{"formula": "β-LiAl", "sg": "Fd-3m", "case": "-2% biaxial strain in the (111) plane", "xc": "r2SCAN meta-GGA", "lowest ω_opt(Γ) (< 0 if imaginary) [cm^-1]": 272.0}
{"formula": "tetragonal lead(II) titanate", "case": "uniaxial [110] strain of -1.6%", "xc": "r2SCAN meta-GGA", "lowest ω_opt(Γ) (< 0 if imaginary) [cm^-1]": 98.07}
{"formula": "FeCoNi2", "sg": "#216", "xc": "SevenNet-l3i5 (machine-learned potential)", "lowest ω_opt(Γ) (< 0 if imaginary) [cm^-1]": 144.0}
{"formula": "Sn2GeCdO4", "case": "2D sheet, with the lattice vectors of Sn2GeZnO4", "xc": "DFT (PBEsol)", "lowest ω_opt(Γ) (< 0 if imaginary) [cm^-1]": -120.0}
{"formula": "Ca3Ti2SnO9", "sg": "#123", "xc": "MACE-MPA-0 (machine-learned potential)", "lowest ω_opt(Γ) (< 0 if imaginary) [cm^-1]": -150.6}
{"formula": "fluorite-type nickel disilicide", "case": "[001] axis strained by -3%, remaining dimensions unchanged", "xc": "r2SCAN meta-GGA", "lowest ω_opt(Γ) (< 0 if imaginary) [cm^-1]": 335.7}
{"formula": "2H-tungsten(IV) selenide", "xc": "DFT-LDA", "lowest ω_opt(Γ) (< 0 if imaginary) [cm^-1]": 25.21}
{"formula": "Zn3S2Te", "sg": "#119", "case": "-3% biaxial strain parallel to (001)", "xc": "Stillinger-Weber (force field)", "lowest ω_opt(Γ) (< 0 if imaginary) [cm^-1]": 89.89}
{"formula": "half-Heusler MnPtSn", "sg": "F-43m", "case": "at 12 GPa", "xc": "DFT (PBEsol)", "lowest ω_opt(Γ) (< 0 if imaginary) [cm^-1]": 198.7}
{"formula": "ScGaAl2S6", "sg": "#146", "xc": "PET-MAD-S 1.6 (machine-learned potential)", "lowest ω_opt(Γ) (< 0 if imaginary) [cm^-1]": 99.77}
{"formula": "CdHfO3", "sg": "R3c", "xc": "DFT (PBEsol)", "lowest ω_opt(Γ) (< 0 if imaginary) [cm^-1]": 81.38, "mean clamped-ion dielectric constant": 4.999, "n_avg (long-wavelength limit, mean over directions)": 2.236, "extraordinary minus ordinary refractive index": -0.061}
{"formula": "Mn2ZnCuIn8", "sg": "#89", "xc": "MACE-MPA-0 (machine-learned potential)", "lowest ω_opt(Γ) (< 0 if imaginary) [cm^-1]": 45.94}
{"formula": "TaNb5N6", "sg": "P-6m2", "xc": "MACE-MPA-0 (machine-learned potential)", "lowest ω_opt(Γ) (< 0 if imaginary) [cm^-1]": 79.90}
{"formula": "ScAlB2N4", "sg": "#160", "case": "with the lattice vectors of GaAlB2N4", "xc": "DFT (PBEsol)", "lowest ω_opt(Γ) (< 0 if imaginary) [cm^-1]": -88.26, "mean clamped-ion dielectric constant": 6.326, "n_avg (long-wavelength limit, mean over directions)": 2.515, "extraordinary minus ordinary refractive index": -0.125}
{"formula": "zinc-blende boron monophosphide", "case": "+0.75% biaxial strain parallel to (001)", "xc": "GFN1-xTB (tight binding)", "lowest ω_opt(Γ) (< 0 if imaginary) [cm^-1]": 773.9}
{"formula": "TaWAl", "sg": "P-6m2", "xc": "r2SCAN meta-GGA", "lowest ω_opt(Γ) (< 0 if imaginary) [cm^-1]": -184.6}
{"formula": "TiNbMoN3", "sg": "#44", "xc": "PET-OMat-S (machine-learned potential)", "lowest ω_opt(Γ) (< 0 if imaginary) [cm^-1]": -149.5}
{"formula": "chalcopyrite cadmium silicon diarsenide", "case": "+3% biaxial strain parallel to (001)", "xc": "DFT (PBE)", "lowest ω_opt(Γ) (< 0 if imaginary) [cm^-1]": 46.38}
{"formula": "wurtzite AlP", "sg": "P63mc", "case": "on the lattice of GaP", "experimental value": "unstrained AlP (F-43m): electronic permittivity 7.54", "xc": "DFT (PBE)", "lowest ω_opt(Γ) (< 0 if imaginary) [cm^-1]": 105.5, "mean clamped-ion dielectric constant": 8.181}
{"formula": "In4TeSe2S", "sg": "#156", "xc": "PBEsol+D3", "lowest ω_opt(Γ) (< 0 if imaginary) [cm^-1]": 20.43}
{"formula": "AlB2-type molybdenum diboride", "case": "-1% biaxial strain parallel to (0001)", "xc": "PET-OMAD-S (machine-learned potential)", "lowest ω_opt(Γ) (< 0 if imaginary) [cm^-1]": 316.0}
{"formula": "aluminium orthophosphate", "sg": "#82", "case": "+1% biaxial strain parallel to (001)", "experimental value": "unstrained AlPO4 (P3221): electronic permittivity 2.35 (along c, optical value quoted from Weber's handbook); unstrained AlPO4 (berlinite, P3121): refractive index 1.524 (at 589 nm)", "xc": "DFT (PBEsol)", "lowest ω_opt(Γ) (< 0 if imaginary) [cm^-1]": 110.1, "mean clamped-ion dielectric constant": 2.154, "n_avg (long-wavelength limit, mean over directions)": 1.468, "extraordinary minus ordinary refractive index": 0.001}
{"formula": "cubic antiperovskite Ca3SnO", "case": "+1.5% biaxial strain parallel to (001)", "xc": "DFT (PBE)", "lowest ω_opt(Γ) (< 0 if imaginary) [cm^-1]": 104.0}
{"formula": "SbI3Cl8", "sg": "P-1", "xc": "PBE+D3(BJ)", "lowest ω_opt(Γ) (< 0 if imaginary) [cm^-1]": 37.85}